At the r2SCAN meta-GGA level, Al substituting for Cd in CdAs2 in I4122 (1 in 8) shows a unit cell dimension a of 7.976 Å, a lattice parameter c of 4.747 Å, an average distance from the dopant site to its 4 nearest neighbors of 2.583 Å and a volumetric strain based on volume per atom of -1.144 %.
According to PBE+D3(BJ), Sc substituting for Mo in MoWS4 in P-6m2 (under -0.5% of biaxial strain in the (0001) plane, 11.1% Sc) has a unit cell dimension a of 3.136 Å, a lattice parameter c of 12.04 Å, an average distance from the dopant site to its 6 nearest neighbors of 2.474 Å and a volumetric strain based on volume per atom of -0.797 %.
According to DFT (PBE), a (110) film of Na2HgO2 (about 7 Å thick) has a unit cell dimension a of 4.904 Å, a unit-cell parameter b of 13.51 Å, an average nearest-neighbor distance of 2.142 Å and a geometric thickness (center to center of the outermost atoms) of 5.090 Å.
At the DFT (PBEsol) level, Si₆C₅Ge in #25 shows a unit cell dimension a of 3.106 Å, a unit-cell parameter b of 9.869 Å and a lattice parameter c of 4.537 Å.
According to DFT (PBE), oxygen-site nitrogen (N_O) (next to 2 Ta) in Ba₂HfTaO₆ in #123 (16.7% N-doped) has a unit cell dimension a of 4.188 Å, a lattice parameter c of 8.285 Å, an average distance from the dopant site to its 2 nearest neighbors of 2.115 Å and a volumetric strain based on volume per atom of 1.168 %.
At the DFT (PBEsol) level, K substituting for Cs in CsMn2P2 in I4/mmm (1 in 5) shows a unit cell dimension a of 3.746 Å, a lattice parameter c of 14.28 Å, an average distance from the dopant site to its 20 nearest neighbors of 3.771 Å and a volumetric strain based on volume per atom of -1.535 %.
At the DFT (PBEsol) level, nitrogen-site carbon (C_N) in Ca₂N in #166 (25% C-doped) shows a unit cell dimension a of 3.627 Å, an average distance from the dopant site to its 6 nearest neighbors of 2.453 Å and a volumetric strain based on volume per atom of 4.894 %.
According to DFT (PBEsol), sulfur-site arsenic (As_S) in Cd₂SSe in #160 (biaxially strained by +0.5% in the (0001) plane ({111} in cubic notation), substituted fraction 1/7) has a unit cell dimension a of 4.233 Å, a lattice parameter c of 20.60 Å, an average distance from the dopant site to its 4 nearest neighbors of 2.583 Å and a volumetric strain based on volume per atom of 0.101 %.
According to r2SCAN meta-GGA, tin-site gallium (Ga_Sn) in SnGe₆Si in #156 (1 out of 4) has a unit cell dimension a of 4.027 Å, a lattice parameter c of 13.36 Å, an average distance from the dopant site to its 4 nearest neighbors of 2.428 Å and a volumetric strain based on volume per atom of -1.788 %.
At the DFT (PBE) level, Ag substituting for Rh (14-fold site) in Li2ZrRh4Bi in R-3m (6.25% Ag) shows a unit cell dimension a of 4.465 Å, a lattice parameter c of 22.05 Å, an average distance from the dopant site to its 14 nearest neighbors of 2.960 Å and a volumetric strain based on volume per atom of 1.353 %.
At the DFT (PBE) level, TiTaNbC₃ in #10 shows a unit cell dimension a of 5.430 Å, a unit-cell parameter b of 3.141 Å and a lattice parameter c of 7.683 Å.
At the r2SCAN meta-GGA level, H substituting for O (4-fold site) in NaLiNb2O6 in R3 (1 in 24) shows a unit cell dimension a of 5.345 Å, a lattice parameter c of 13.82 Å, an average distance from the dopant site to its 4 nearest neighbors of 2.188 Å and a volumetric strain based on volume per atom of -0.224 %.
At the DFT (PBEsol) level, InGaAlSb₃ in #44 shows a unit cell dimension a of 4.438 Å, a unit-cell parameter b of 4.445 Å and a lattice parameter c of 18.71 Å.
According to r2SCAN meta-GGA, cadmium-site gallium (Ga_Cd) in NaCdSb in #62 (1 out of 8) has a unit cell dimension a of 7.927 Å, a unit-cell parameter b of 4.784 Å, a lattice parameter c of 8.474 Å, an average distance from the dopant site to its 4 nearest neighbors of 2.836 Å and a volumetric strain based on volume per atom of -0.562 %.
At the DFT (PBE) level, Sb₂SeTe₂ in #6 shows a unit cell dimension a of 7.355 Å, a unit-cell parameter b of 4.246 Å, a lattice parameter c of 10.72 Å, a density of 5.880 g/cm3, an average nearest-neighbor distance of 2.949 Å and an angle between the a and c axes of the conventional cell of 103.1 deg.
Experimentally, unstrained GeO2 (P42/mnm) has a = 4.396 Å (298 K, X-ray powder diffraction). At the DFT (PBE) level, tetragonal GeO₂ (-2% biaxial strain in the (001) plane) shows a unit cell dimension a of 4.396 Å and a lattice parameter c of 2.947 Å.
At the r2SCAN meta-GGA level, TaMoCN in #187 shows a unit cell dimension a of 2.942 Å, a lattice parameter c of 11.48 Å, a density of 11.69 g/cm3, an average nearest-neighbor distance of 2.195 Å and a shortest interatomic distance of 2.176 Å.
According to r2SCAN meta-GGA, MgZn2Te3 in P3m1 has a unit cell dimension a of 4.395 Å and a lattice parameter c of 10.84 Å.
At the DFT (PBE) level, Zr substituting for Hf in TiHfCN in R3m (1 in 7) shows a unit cell dimension a of 3.158 Å, a lattice parameter c of 15.43 Å, an average distance from the dopant site to its 6 nearest neighbors of 2.281 Å and a volumetric strain based on volume per atom of 0.241 %.
When unstrained La2O3 (P-3m1) is measured, a = 3.93, c = 6.12 Å (powder X-ray diffraction). At the DFT (PBEsol) level, La₂O₃ in #164 (-1% biaxial strain in the (0001) plane) shows a unit cell dimension a of 3.866 Å and a lattice parameter c of 6.114 Å.
According to rev-vdW-DF2, P substituting for S (site 2 of 2) in Ge4S2SeTe in Pm (25% P) has a unit cell dimension a of 4.290 Å, a unit-cell parameter b of 3.838 Å, a lattice parameter c of 11.32 Å, an average distance from the dopant site to its 3 nearest neighbors of 2.445 Å and a volumetric strain based on volume per atom of -1.084 %.
At the DFT (PBE) level, arsenic-site sulfur (S_As) in In₄P₃As in #38 (1 out of 4) shows a unit cell dimension a of 4.262 Å, a unit-cell parameter b of 8.480 Å, a lattice parameter c of 12.02 Å, an average distance from the dopant site to its 4 nearest neighbors of 2.660 Å and a volumetric strain based on volume per atom of 0.426 %.
According to DFT (PBE), Li₂NbBiO₆ in #148 has a unit cell dimension a of 5.266 Å and a lattice parameter c of 14.46 Å.
According to DFT (PBEsol), In₃GaAlP₅ in #160 has a unit cell dimension a of 4.034 Å and a lattice parameter c of 49.60 Å.
According to DFT (PBEsol), Ga₃AsBi₂ in #8 has a unit cell dimension a of 7.482 Å, a unit-cell parameter b of 12.96 Å and a lattice parameter c of 4.314 Å.
At the DFT (PBEsol) level, Ga₃AlN₄ in #156 shows a unit cell dimension a of 3.165 Å and a lattice parameter c of 10.29 Å.
At the DFT (PBE) level, In5As3Sb2 in Cm shows a unit cell dimension a of 14.91 Å, a unit-cell parameter b of 4.510 Å, a lattice parameter c of 11.03 Å and an angle between the a and c axes of the conventional cell of 119.6 deg.
At the DFT (PBE) level, cadmium-site gallium (Ga_Cd) (site 4 of 4) in Cd₄HgTe₅ in #8 (1 out of 12) shows a unit cell dimension a of 8.131 Å, a unit-cell parameter b of 4.694 Å, a lattice parameter c of 19.24 Å, an average distance from the dopant site to its 4 nearest neighbors of 2.800 Å and a volumetric strain based on volume per atom of 0.006 %.
According to DFT (PBEsol), HfIn in Pnma has a unit cell dimension a of 7.536 Å, a unit-cell parameter b of 4.086 Å, a lattice parameter c of 5.687 Å, a density of 11.13 g/cm3, an average nearest-neighbor distance of 2.826 Å and a shortest interatomic distance of 2.793 Å.
At the DFT (PBE) level, a nanosheet of FeSe (remark: doubtful) shows a unit cell dimension a of 3.678 Å and a geometric thickness (center to center of the outermost atoms) of 2.774 Å.
Experimentally, LiAg (Pm-3m) has a = 3.17 Å (β, CsCl type, 298 K) and a density of 5.99 g/cm³ (CsCl type). At the r2SCAN meta-GGA level, CsCl-type LiAg shows a unit cell dimension a of 3.141 Å, a density of 6.152 g/cm3, an average nearest-neighbor distance of 2.720 Å and a shortest interatomic distance of 2.720 Å.
According to DFT (PBEsol), Sr₂TiNbO₆ in #123 has a unit cell dimension a of 5.593 Å and a lattice parameter c of 3.971 Å.